Calculated properties

We ran DFT (PBEsol) on tetragonal SiS2 (I-42d) and found that its V/N is 21.6 Å3/atom. As measured, it has a volume of 21.34 Å³/atom (diffraction). We ran DFT (LDA) on YNiHgGe2 (I-4m2) and found that its V/N is 17.7 Å3/atom.